{"formula": "cuprite dicopper oxide", "case": "shear strain of +3% between the [001] and [110] directions", "xc": "PET-OMat-S (machine-learned potential)", "remark": "without LO-TO splitting", "highest Γ-point phonon frequency [1/cm]": 629, "observed": "unstrained Cu2O (cuprite, Pn-3m): highest zone-centre phonon 605 cm⁻¹ (single crystal, infrared reflectance with Kramers-Kronig transformation)"}